ordered Si$_{2.5}$Ge$_{0.5}$P$_4$ [#6] | PET-OMat-S (machine-learned potential) (remark: without LO-TO splitting) | ω$_{max}$(Γ) 529 cm⁻¹
Al1 Ga2 P3 [#119] | r²SCAN+D3(BJ) | elastic modulus C$_{13}$ 67.95 GPa | elastic modulus C$_{33}$ 142.8 GPa | elastic modulus C$_{44}$ 69.85 GPa | Voigt-Reuss-Hill Poisson ratio ν$_{VRH}$ 0.255 | Vickers hardness (empirical model) 8.261 GPa | longitudinal sound velocity v$_l$ (polycrystalline) 6.859 km/s
In2ClI [Amm2] | LDA (VWN) | directionally averaged hole effective mass (harmonic mean) 0.321 mₑ
B2 N1 P1 [#8], +1.5% (001) biaxial strain, out-of-plane dimension fixed | DFT (PBE) | directionally averaged hole effective mass (harmonic mean) 0.409 mₑ
WCrN2 [P3m1] | DFT (PBEsol) | theoretical density 10.08 g/cm3 | mean nearest-neighbour (NN) spacing 1.874 Å | unit-cell parameter a 2.985 Å | c-axis lattice parameter 5.636 Å | avg. NN distance at the Cr site (4 neighbors) 1.834 Å
B2 N3 Sc1 [#63], P = 4 GPa | r²SCAN+rVV10 | calculated bandgap energy 1.9 eV
Tl$_2$Ba$_2$CuO$_6$ (TBCCO-2201) [#139] | DFT (r2SCAN) | formation enthalpy -1.6 eV/atom
ZnSiN$_2$ (zinc silicon nitride) [#160], P = 9 GPa | PBEsol+D3 | cell volume per atom 10 Å^3/atom
Al4 Ga4 N7 P1 [#8], ε$_{biax}$ = +2.4% in the (010) plane | DFT (PBEsol) | first-shell Ga bond distance (max.) 2.212 Å | strain perpendicular to the (010) plane -1.400 %
Si2GeO6 [C222], +1% biaxial strain in the (001) plane | DFT (PBE) | energy relative to the unstrained structure 0.939 meV atom⁻¹ | mean in-plane stress σ$_∥$ (positive = tensile) 1.165 GPa
Li2FeO3 [Cmc21] | DFT (r2SCAN) | magnetization M 0.0 Bohr magnetons per atom
tetragonal BaTiO3 [P4mm], -0.5% uniaxial strain along [001] | PET-OMAD-S (machine-learned potential) | cell volume per atom 13 Å^3/atom; vs measured: unstrained BaTiO3 (P4mm): volume 12.85 Å³/atom (diffraction)
Cu1 K5 Sb2 [#166], ε$_{biax}$ = +1.2% in the (0001) plane | PBEsol0 | calculated bandgap energy 2.0 eV
Pd1 Pt2 [#164], in the PdNi$_2$ lattice | DFT (LDA) | DOS within ~0.2 eV of E$_F$ 1.342 states/eV per atom | Fermi-surface average of v$_F$ 4.476 10⁵ m/s
Al6 Pd1 Zn1 [#47] | DFT (r2SCAN) | DOS within ~0.2 eV of E$_F$ 0.325 states/eV per atom
C1 N1 Ti1 V1 [#123] | SevenNet-0 (machine-learned potential) (remark: without LO-TO splitting) | ω$_{max}$(Γ) 539 cm⁻¹